First-principles data

compound & space group & case & functional & remark & result & measured \\
\hline
Al$_{0.75}$Sc$_{0.25}$N:B (8.33 cat%), layered hexagonal structure with the layers fixed flat & - & Al$_{32}$Sc$_{12}$B$_4$N$_{48}$ SQS supercell, one configuration, coherent with wurtzite (0001) at +1% biaxial strain & r2SCAN & the same calculation in HSE06 missed its lab check & theoretical band gap (counting any defect levels) 2.12 eV & - \\
Be-doped zinc-blende ZnO (41.7% of cations replaced) & - & stress-free, Zn$_{28}$Be$_{20}$O$_{48}$ SQS supercell, one configuration & PBEsol & the same calculation in HSE06 missed its lab check & theoretical band gap (counting any defect levels) 2.06 eV & - \\
tetragonal (P42/nmc) HfO2 with Y on 6.25% of the cation sites, Si on 3.12% of the cation sites and compensating vacancies on 1.56% of the O sites & - & stress-free, one quasi-random Hf29Y2SiO63 cell & HSE06 & not checked against measurements; the tetragonal cell is distorted, and is tetragonal only on average & theoretical band gap (counting any defect levels) 5.98 eV & - \\
180° domain wall on the (100) plane in tetragonal KNbO$_3$ & - & equibiaxial strain of -2% transverse to the polar axis & HSE06 on r2SCAN+rVV10 geometries & not checked against measurements & theoretical band gap (of a single domain, on the supercell's k-mesh) 3.07 eV; theoretical band gap (with the walls, on the supercell's k-mesh) 3.06 eV; valence band edge relative to a single domain's 0.00 eV; conduction band edge relative to a single domain's -0.01 eV & - \\
antiparallel bilayer of boron phosphide on MoS2 in AbA Cb stacking & - & stacking notation starts at the bottom, capitals mark anions, common in-plane lattice imposed on the layers & HSE06 on r2SCAN+rVV10 geometries & not checked against measurements & theoretical band gap 1.29 eV & - \\
HfO$_2$ in the centrosymmetric orthorhombic Pbcn structure with yttrium and scandium substituting for 6.25% and 6.25% of the cations, respectively, and charge-balancing vacancies at 3.12% of the oxygen positions & - & stress-free, Hf$_{28}$Y$_2$Sc$_2$O$_{62}$ SQS supercell, one configuration & HSE06 on r2SCAN+rVV10 geometries & not checked against measurements & theoretical band gap (counting any defect levels) 5.59 eV & - \\
o-HfO$_2$ (Pca2₁, polar) & - & (001)-oriented layer strained biaxially by 0%, whole-crystal polarization flip where former spacer layers turn polar and former polar layers turn into spacers & HSE06 on r2SCAN+rVV10 geometries & - & theoretical band gap (at the transition state) 6.45 eV & - \\
P21/c ZrO$_2$ doped with 6.25% Si on cation sites, the dopants filling adjacent cation planes in turn perpendicular to the b axis of the polar phase & - & Zr$_{30}$Si$_2$O$_{64}$ cell at its equilibrium lattice parameters & HSE06 & not checked against measurements & theoretical band gap (counting any defect levels) 5.47 eV & - \\
SnS-type phase of monolayer SnS & - & biaxial strain ε = -2%, relaxation started from a polar configuration & HSE06 on r2SCAN+rVV10 geometries & not checked against measurements & theoretical band gap 2.04 eV & - \\
O-deficient monoclinic Hf$_{0.5}$Zr$_{0.5}$O$_2$ (P21/c) with 1.56% of O sites vacant and uncompensated & - & in-plane lattice fixed to the polar phase's (111) plane at +2% biaxial strain, most stable orientation of this phase, one Hf$_{16}$Zr$_{16}$O$_{63}$ special quasirandom structure & LDA & not checked against measurements & theoretical band gap (counting any defect levels) 1.42 eV & - \\
vertical stack of monolayer PtSe$_2$ (top) and polar monolayer CuInP$_2$Se$_6$ (bottom) & - & √3×√3 PtSe$_2$ on the Cu-free side of the 1×1 polar layer, rotated 30°, polar layer strained to match and polarized away from the interface & rev-vdW-DF2 & not checked against measurements & theoretical band gap 0.71 eV & - \\
P21/c ZrO$_2$ with 6.25% of the cations replaced by Yb, charge-balanced by O vacancies at 1.56% site concentration & - & stress-free, Zr$_{30}$Yb$_2$O$_{63}$ SQS supercell, one configuration & PBEsol & not checked against measurements; 4f levels left out & theoretical band gap (counting any defect levels) 3.49 eV & - \\
wurtzite GaN alloyed with Sc at 25% of cation sites, with Sc filling contiguous (0001) planes in turn & - & zero stress, Ga$_{36}$Sc$_{12}$N$_{48}$ supercell, lowest-energy unconstrained polarization switching path found for 48 formula units & HSE06 on r2SCAN+rVV10 geometries & - & theoretical band gap (at the transition state) 3.30 eV & - \\
wurtzite AlN containing 16.7 at.% iron relative to total cations & - & stress-free, Al$_{40}$Fe$_8$N$_{48}$ SQS supercell, one configuration & HSE06 & this method missed its lab check; an electronic state is unsure & theoretical band gap (counting any defect levels) 2.53 eV & - \\
HfO$_2$:Ce (Pca2₁, Ce on 18.8% of cation sites) & - & stress-free, one Hf$_{26}$Ce$_6$O$_{64}$ SQS, homogeneous ferroelectric reversal, oxygen shifting across the cation planes via the Pbcm phase & HSE06 on r2SCAN+rVV10 geometries & - & theoretical band gap (at the transition state) 3.52 eV & - \\
La,Ti-codoped polar orthorhombic (Pca2_1) Hf$_{0.5}$Zr$_{0.5}$O$_2$ with La on 12.5% and Ti on 6.25% of the cation sites and compensating vacancies on 3.12% of the O sites & - & fully relaxed, one Hf$_{13}$Zr$_{13}$La$_4$Ti$_2$O$_{62}$ SQS, lowest unconstrained polarization switching pathway found for 32 f.u. & HSE06 on r2SCAN+rVV10 geometries & - & theoretical band gap (at the transition state) 4.45 eV & - \\
perovskite SrTiO3 with 1 In for Ti and 1 Ta for Ti in 4 formula units & - & lowest arrangement found, stress-free, space group P1 & DD-PBE0 on r2SCAN+rVV10 geometries & not checked against measurements & theoretical band gap 4.17 eV & - \\
coherent, periodic multilayer of rock-salt-type SrO and BaO with layers parallel to (110) & - & 2 and 2 cation planes in turn, stress-free, space group Pmmn & DD-PBE0 on r2SCAN+rVV10 geometries & not checked against measurements & theoretical band gap 4.30 eV & - \\
tetragonal (P42/nmc) Hf0.5Zr0.5O2 with Nb on 6.25% of the cation sites and N on 3.12% of the anion sites & - & stress-free, one quasi-random Hf15Zr15Nb2O62N2 cell & r2SCAN & not checked against measurements; the tetragonal cell has distorted in this method & theoretical band gap (counting any defect levels) 3.81 eV & - \\
wurtzite ZnO with Mg on 66.7% of the cation sites & - & stress-free, one quasi-random Mg32Zn16O48 cell & HSE06 on r2SCAN+rVV10 geometries & this method missed its lab check & theoretical band gap (counting any defect levels) 4.13 eV & - \\
wurtzite ZnO with Na on 16.7% of the cation sites and Al on 16.7% of the cation sites & - & stress-free, one quasi-random Zn32Na8Al8O48 cell & HSE06 on r2SCAN+rVV10 geometries & this method missed its lab check & theoretical band gap (counting any defect levels) 2.25 eV & - \\
the 180° domain wall on (010) in polar orthorhombic (Pca21) Hf0.5Zr0.5O2 & - & with the tetragonal pattern reversed and the polar layers in register, which is locally Pbca, cations ordered in planes that alternate along c, at -1% biaxial strain across the polar axis & HSE06 on r2SCAN+rVV10 geometries & not checked against measurements & theoretical band gap (of a single domain, on the supercell's k-mesh) 5.64 eV; theoretical band gap (with the walls, on the supercell's k-mesh) 5.61 eV; valence band edge relative to a single domain's -0.01 eV; conduction band edge relative to a single domain's -0.05 eV & - \\
zinc blende Al0.67Sc0.33N with Ca on 6.25% of the cation sites and compensating vacancies on 2.08% of the N sites & - & stress-free, one quasi-random Al29Sc16Ca3N47 cell & r2SCAN+rVV10 & the same calculation in HSE06 missed its lab check & theoretical band gap (counting any defect levels) 1.71 eV & - \\
anatase TiO$_2$:Ge (1 Ge_Ti per 16 f.u.) & - & P$\bar{4}$m2, cell relaxed at zero pressure & DD-PBE0 on r2SCAN+rVV10 geometries & not checked against measurements & theoretical band gap 3.52 eV & - \\
5-layer stack of BN in Ab Bc Ab Ba Cb stacking & - & stacking notation starts at the bottom, capitals mark anions & LDA & not checked against measurements & theoretical band gap 3.99 eV & - \\
perovskite SrTiO$_3$ with 4 Sr replaced by Ca in a supercell of 8 formula units & - & one quasi-random cell, (001) film at -3% biaxial strain, space group P42mc & DD-PBE0 on r2SCAN+rVV10 geometries & not checked against measurements; for one orientation of the dopants & theoretical band gap 3.91 eV & - \\
polar Pca2₁ phase of HfO$_2$ with 3.12 cat.% Y and 3.12 cat.% Ta & - & fully relaxed, one Hf$_{30}$YTaO$_{64}$ SQS, lowest unconstrained polarization switching pathway found for 32 f.u. & HSE06 on r2SCAN+rVV10 geometries & - & theoretical band gap (at the transition state) 5.39 eV & - \\
nonpolar layered hexagonal Al$_{0.67}$Sc$_{0.33}$N in which the layers are held flat, magnesium substitutes for 6.25% of the cations and 2.08% of the nitrogen sites are left empty to compensate & - & stress-free, Al$_{29}$Sc$_{16}$Mg$_3$N$_{47}$ SQS supercell, one configuration & r2SCAN & the same calculation in HSE06 missed its lab check & theoretical band gap (counting any defect levels) 0.70 eV & - \\
tetragonal-phase ZrO$_2$ with space group P42/nmc & - & coherent with the (001) plane of the polar phase at 0% biaxial strain, in its own most stable orientation & HSE06 on r2SCAN+rVV10 geometries & not checked against measurements & theoretical band gap 5.75 eV & - \\
rhombohedral Nb$_3$Br$_8$ & R$\bar{3}$m, rhombohedral & - & optB88-vdW//rev-vdW-DF2 & open d shells are described poorly without a U; on a k-mesh that can miss the band edges & theoretical band gap 0.20 eV & optical gap = 0.37 eV (layer-dimerized low-temperature phase, single crystal, FTIR transmission spectroscopy) \\
Zn-Hf co-doped wurtzite AlN with 25% Zn and 25% Hf on the cation sites & - & stress-free, Al$_{24}$Zn$_{12}$Hf$_{12}$N$_{48}$ SQS supercell, one configuration & HSE06 & this method missed its lab check & theoretical band gap (counting any defect levels) 3.01 eV & - \\
GaN (wurtzite) & - & unstrained & HSE06 on r2SCAN+rVV10 geometries & this method missed its lab check & theoretical band gap 3.26 eV & - \\